Simulation summary

## HfNb2Te6 in P-31m
SCAN results
remark: doubtful: it includes the strain energy of another functional's geometry
formation enthalpy: -0.6 eV/atom

## AuCuAl in P3m1, same cell size and shape as AuCuZn
PBEsol results
basal-plane ρλ: 10.15 10⁻¹⁶ Ω m²
(ρλ)_c: 13.88 10⁻¹⁶ Ω m²

## ScNb2Zn6 in P6/mmm
r2SCAN results
remark: doubtful
phonon-limited basal-plane resistivity at 300 K: 75.26 micro-ohm cm
phonon-limited resistivity along the c axis at 300 K: 52.34 micro-ohm cm
electron-phonon coupling constant λ: 0.673
electron mean free path at 300 K: 2.816 nm

## ordered In0.5Al0.5 in P-1, same cell size and shape as InSn
WC results
electronic DOS in a window of about ±0.2 eV centered on the Fermi energy: 0.486 states/eV per atom
average vF: 12.92 10⁵ m/s
unscreened plasma energy averaged over polarisation directions: 9.848 eV
bulk resistivity × MFP, directional mean: 7.525 10⁻¹⁶ Ω m²

## LaZrBi in P4/nmm
N12 results
electronic DOS in a window of about ±0.2 eV centered on the Fermi energy: 1.103 states/eV per atom

## L-Mg2NF, at p = 5 GPa
PBEsol results
atomic volume: 10 Å³ per atom
expt.: Mg2NF (I41/amd) at ambient pressure: volume = 11.00 Å³/atom (diffraction)

## Al2SbAs in P4/mmm, +2.4% uniaxial strain along [110], other dimensions held
r2SCAN results
electronic DOS in a window of about ±0.2 eV centered on the Fermi energy: 0.496 states/eV per atom
average vF: 6.071 10⁵ m/s
tension-positive uniaxial stress: 2.958 GPa

## ordered MnS0.25Se0.75 in Cm
MACE-MPA-0 (machine-learned potential) results
remark: not the ground state
atomic volume: 26 Å³ per atom